GGA-PBEsol run on matlockite-type BaFBr (P4/nmm) finished: hole effective mass (harmonic mean over directions) = 1.058 m_e
r²SCAN run on BeZnSiGeAs4 (C2), C2 ordering finished: heat of formation = -0.25 eV per atom
r2SCAN+SOC run on La2Au3Al4Ge (P-4m2), uniaxially strained by -3% along [100], zero transverse strain finished: electronic DOS in a window of about ±0.2 eV centered on the Fermi energy = 0.350 states/eV per atom, E_strained − E_unstrained = 9.694 meV atom⁻¹, axial stress under uniaxial loading (tensile positive) = -5.203 GPa
r²SCAN run on Ca2In (Cmcm), under 3 GPa pressure finished: volumetric mass density = 3.688 g/cm3, average nearest-neighbor distance = 3.227 Å, minimum first-shell distance around In = 3.137 Å, longest center-to-vertex distance in the In coordination polyhedron = 3.867 Å
MS1 run on ordered Sn0.25Ge0.125Si0.625 (P1) (remark: doubtful: it includes the strain energy of another functional's geometry) finished: heat of formation = 0.17 eV per atom
GAM run on ordered Sc2Te0.5Se2.5 (C2) finished: calculated minimum direct band gap = 0.965 eV
r²SCAN run on La8Sb3As2S3 (C2/m), uniaxial [001] strain of -0.5% finished: longest center-to-vertex distance in the La coordination polyhedron = 3.190 Å, average strain perpendicular to the loading direction = 0.147 %
r²SCAN run on karrooite (MgTi2O5) (Cmcm), +1.6% biaxial strain in the (010) plane (remark: doubtful) finished: hole effective mass (harmonic mean over directions) = 1.159 m_e
r²SCAN run on Fr2TeCl6 (Fm-3m), ε_biax = +2.4% in the (110) plane, all other strains zero finished: calculated minimum direct band gap = 3.147 eV
rev-vdW-DF2 run on orpiment (As2S3), biaxial ε_∥ = -1%, (010) plane finished: m_e* = 1.65 m_e
r2SCAN50 run on Pb2SnSTe2 (I4/mmm) finished: calculated minimum direct band gap = 2.162 eV
WC run on Sc3Hf3MnTeSe (P-6), NSP calculation finished: electronic DOS in a window of about ±0.4 eV centered on the Fermi energy = 0.987 states/eV per atom
GGA-PBEsol run on PrLi2In (Fm-3m) finished: elastic constant C12 = 20.37 GPa, elastic constant C44 = 32.25 GPa, largest local spin magnetic moment μ_spin = 2.051 Bohr magnetons, Poisson's ratio (Voigt–Reuss–Hill average) = 0.190, aggregate compressional wave velocity V_P = 3.840 km/s, transverse wave speed c_T in a polycrystalline solid = 2.376 km/s
MS0 run on Ni9InSn2 (P4/mmm) (remark: doubtful: it includes the strain energy of another functional's geometry) finished: heat of formation = -0.13 eV per atom
GGA-PBEsol run on Au2PdSn4 (R-3m) finished: heat of formation = -0.28 eV per atom
GGA-PBEsol run on CuNi2Sn (P4/mmm) finished: heat of formation = -0.16 eV per atom
EV93 run on MgAlGaHfO6 (R3) (remark: doubtful) finished: hole effective mass (harmonic mean over directions) = 2.804 m_e
WC run on Si5C3 (P-4m2), under 6 GPa pressure (remark: doubtful) finished: electronic DOS in a window of about ±0.2 eV centered on the Fermi energy = 0.230 states/eV per atom
DFT-LDA run on CaCdGa3 (I-4m2) finished: electronic DOS in a window of about ±0.2 eV centered on the Fermi energy = 0.202 states/eV per atom
SCAN run on Ti2SnZrS8 (P3m1) finished: hole effective mass (harmonic mean over directions) = 0.977 m_e
SG4 run on ordered Cd0.2Hg0.8Se0.4Te0.6 (I-4m2) finished: elastic constant C44 = 18.72 GPa, Poisson's ratio (Voigt–Reuss–Hill average) = 0.364, aggregate compressional wave velocity V_P = 2.880 km/s, transverse wave speed c_T in a polycrystalline solid = 1.332 km/s, Debye temperature derived from elastic moduli = 140.3 K
GAM run on LaZr2Pb (Cmcm) finished: heat of formation = -0.13 eV per atom
GGA-PBEsol run on CuCrCl3Br (P1) (remark: not the ground state) finished: magnetic moment per atom = 0.00 μB per atom
r²SCAN run on SrTaNO2 (Pmc21), uniaxial [010] strain of +2% (remark: doubtful) finished: hole effective mass (harmonic mean over directions) = 0.690 m_e
PBEsol+D3(BJ) run on hexagonal LiO (P63/mmc) finished: bulk modulus B_0 = 85 GPa [experiment: bulk modulus = 94.77 GPa (powder, synchrotron XRD in a diamond anvil cell to 57 GPa)]
r²SCAN run on K2SrCd2Te4 (C2/m), ε_biax = -2.4% in the (010) plane, all other strains zero finished: m_e* = 0.25 m_e
GGA-PBEsol run on Th3P4-type U3Sb4, ε_biax = +2.4% in the (111) plane, all other strains zero finished: average nearest-neighbor distance = 3.096 Å, minimum first-shell distance around U = 3.094 Å, longest center-to-vertex distance in the U coordination polyhedron = 3.216 Å
SevenNet-0+D3(BJ) (machine-learned potential) run on ordered CuGa0.5Al0.5S2 (I-4), uniaxial [110] strain of -3% finished: volume per atom = 18.0 Å3/atom
DFT-LDA run on ordered TaMn2Ge0.5Si0.5 (P4/mmm) (remark: doubtful: it includes the strain energy of another functional's geometry) finished: heat of formation = -0.28 eV per atom
GFN1-xTB (tight binding) run on Nb15Co (Cmmm), -0.8% uniaxial strain along [010] finished: E_strained − E_unstrained = 0.278 meV atom⁻¹, axial stress under uniaxial loading (tensile positive) = -0.873 GPa
SevenNet-0 (machine-learned potential) run on ordered Ge0.5Si3.5C (R3m), biaxial ε_∥ = -1.5%, (11-20) plane finished: volume per atom = 16.0 Å3/atom
LAK run on Pb5CdSeTe5 (P3m1), at the lattice parameters of Pb5ZnSeTe5 finished: calculated band-gap energy = 0.94 eV